compound, symmetry, system, theory, remark, result, measured
MgO3Zn2, "I4/mmm, tetragonal", external pressure of 3 GPa, mBJ, -, computed bandgap 3.54 eV, "MgO3Zn2 (alloy, P63mc): band gap 3.99 eV (film, optical transmission)"
S5SnTeZr2, "P1, triclinic", -, PET-MAD-S 1.6+D3(BJ) (machine-learned potential), -, ΔEf -1.31 eV per atom, -
Al3NP2, "P3m1, trigonal", "under biaxial strain of -3% in the (0001) plane, other dimensions fixed", B3PW91, -, computed bandgap 1.24 eV, -
AgSbSn, "Ima2, orthorhombic", -, optB88-vdW, "doubtful: the k-mesh, or the interpolation on it, may be too coarse", electronic DOS in a window of about ±0.4 eV centered on the Fermi energy 0.435 states/eV per atom, -